Calculated properties

We ran PBE+D3(BJ) on a freestanding sheet of Bi3SbTe6 [Cm] (1 layer) and found that its ΔH_f is -0.11 eV per atom.
We ran r²SCAN on a sheet of ScSbSeTe2 (remark: doubtful) and found that its EA is 4.10 eV.
We ran GGA-PBEsol on the (010) surface of CoB [Pnma] (6.1 Å film) and found that its E_vac − E_F is 5.47 eV.
When Ge2SeTe [Cm] is calculated with GGA-PBEsol, the incompressibility is 47 GPa. Measurements on Ge2SeTe (alloy, R3m) find a bulk modulus of 43 GPa (synchrotron powder XRD in a diamond anvil cell).
When Y5In3O12 [P1] is calculated with r²SCAN+D3(BJ), the electron band mass is 0.43 m_e.
When Sb4S3Te3 [P21/m] is calculated with r²SCAN+D3(BJ), the direction-averaged hole mass m_h (harmonic mean) is 0.541 m_e.
When CdZn3P8 [C222] is calculated with PBE+D3, the direction-averaged hole mass m_h (harmonic mean) is 0.254 m_e and the energy of mixing ΔE_mix (reference states: CdP2 and ZnP2, both in space group I4122) is 5.222 meV atom⁻¹.
When B1 NaF is calculated with GGA-PBEsol, the calculated largest energy gap near the Fermi level is 6.182 eV and the calculated HOMO-LUMO gap is 6.182 eV. In the lab, it shows a band gap of 12.0 eV (NaCl structure, approximate value).